Calculated properties

α-tin (#227); PBEsol; average volume per atom: 34.9 Å^3/atom [expt.: volume 34.19 Å³/atom (diffraction)]
ordered Ba0.5Ca0.5TiO3 (#99), +3% equibiaxial strain in (001); PBE; average volume per atom: 12.8 Å^3/atom
L12 Ni3Fe; revPBE; average volume per atom: 11.4 Å^3/atom [expt.: volume 11.14 Å³/atom (diffraction)]
AuCu3-type lanthanum tristannide; MACE-MPA-0 (machine-learned potential); average volume per atom: 27.7 Å^3/atom [expt.: volume 27.34 Å³/atom (diffraction)]
Cd3ZnSSe3 (Pm), +2.4% biaxial strain in the (001) plane; PBE; average volume per atom: 27.9 Å^3/atom
Ti3Nb2N5 (#166), at p = 12 GPa; rSCAN; average volume per atom: 9.6 Å^3/atom
BaMgHfZrO6 (#82); PBEsol; average volume per atom: 13.1 Å^3/atom
Li4VH4 (#87); PET-OMat-S (machine-learned potential) (remark: not the ground state; doubtful: it relaxed to a cell whose proportions differ from the given one's by over 8%); average volume per atom: 9.5 Å^3/atom